Computed values

crystal	symmetry	case	measured	theory	remark	result
(110)-oriented rock-salt zinc oxide surface	-	10.7 Å thick film	ZnO (wurtzite, P63mc): work function 4.08 eV	PBEsol	-	work function Φ 5.20 eV
AgCu2Sn	Pmmn	(100) surface, 8.8 Å film	-	PW91	doubtful	density of states N(E) averaged over approximately E_F ± 0.2 eV 0.253 states/eV per atom
PdPt5GeSi5	P4mm	neutral Pt vacancy (site 5 of 5), 48-atom cell	-	PBE	-	density of states N(E) averaged over approximately E_F ± 0.4 eV 0.207 states/eV per atom
MnP-type NiSi	Pnma	(100) surface, 10.4 Å film	-	PBE	-	density of states N(E) averaged over approximately E_F ± 0.2 eV 0.397 states/eV per atom
ordered Cd₀.₇₅Zn₀.₂₅Te₀.₅Se₀.₅	Cmm2, no. 35	-	-	LDA	-	CBM effective mass 0.05 m0
nickel cobalt sulfide	Fd-3m, no. 227	-	-	MACE-MPA-0 (machine-learned potential)	-	formation enthalpy -0.46 eV per atom
intermetallic TiAu₂	I4/mmm, no. 139	substitutional Zr on the Ti site, 1-in-9 replacement	-	PBEsol	-	substitution energy E_sub -0.34 eV
GaTeCl	Pnnm, no. 58	sheet, 1-layer	-	PBE+D3(BJ)	-	theoretical direct band gap 2.430 eV
(11-20)-oriented ordered Mg₀.₂₅Cd₀.₂₅Zn₀.₅S surface	P3m1, no. 156	7.8 Å thick film	-	r²SCAN	doubtful: it includes the strain energy of another functional's geometry	surface formation energy 0.48 J/m²
Mg3CdO4	Pm-3m	-	-	PBEsol	-	G_H 90.04 GPa; modulus of elasticity (Hill average) 226.2 GPa; formation energy referenced to the Fm-3m phases of MgO and CdO 125.9 meV per atom; VRH Poisson's ratio 0.256; longitudinal sound speed in the polycrystalline material 7.506 km/s; transverse sound velocity v_t of the polycrystalline aggregate 4.298 km/s
(100)-oriented intermetallic Ru₃Ga surface	I4/mmm, no. 139	3.7 Å thick film	-	MACE-MPA-0 (machine-learned potential)	-	surface formation energy 1.99 J/m²
TaPO	P2₁/c, no. 14	-	-	PBE	-	B_0 150 GPa
Sc₂ZrAs₂Se₂	Pmmm, no. 47	neutral missing As atom (6-fold site), 28-atom cell, μ_i = μ_i(pure element)	-	LDA	-	formation enthalpy 3.52 eV
MgWO4	I41/amd	(110) surface, 9.5 Å film	-	RPBE	doubtful: it includes the strain energy of another functional's geometry	surface formation energy 0.32 J/m²
intermetallic IrRh₄Al₅	P4/m, no. 83	substitutional Hg on the Al site (next to 8 Rh), 1-in-15 replacement	-	PBE	doubtful: it includes the strain energy of another functional's geometry	substitution energy E_sub 1.80 eV
magnesium mercury zinc telluride MgHgZnTe₃	P3m1, no. 156	(11-20) face, 11.2 Å thick film	-	HSE06	-	theoretical direct band gap 2.015 eV